First-principles data

In$_2$GaAlTe$_4$ (C2) was studied in PET-OMat-S (machine-learned potential), where its formation energy equals -0.30 eV/atom. Within DFT (PBEsol), Ta4NbW5 (Cmmm) is found to have a formation energy of -0.09 eV/atom. Within DFT-LDA, ReSTe (P-1) (remark: doubtful: it includes the strain energy of another functional's geometry) is found to have a formation energy of -0.42 eV/atom. Ru$_2$Co$_3$Ni$_9$Zn$_2$ (Fmm2) was studied in MACE-MPA-0 (machine-learned potential), where its formation energy equals 0.01 eV/atom. Within r2SCAN meta-GGA, CuInS$_2$ (copper indium disulfide) (Pna2$_1$) is found to have a formation energy of -0.65 eV/atom. Experiment gives CuInS2 (I-42d) a formation enthalpy of -221.7 kJ/mol. ScNiPt4 (Cmmm) was studied in DFT (PBEsol), where its formation energy equals -0.51 eV/atom. Within MACE-MPA-0+D3(BJ) (machine-learned potential), RbSnCl$_3$ (rubidium trichlorostannate) (P2$_1$/m) is found to have a formation energy of -1.64 eV/atom. Within r²SCAN-L, Cu2Al2TeSeS2 (P1) (remark: doubtful: it includes the strain energy of another functional's geometry) is found to have a formation energy of -0.72 eV/atom.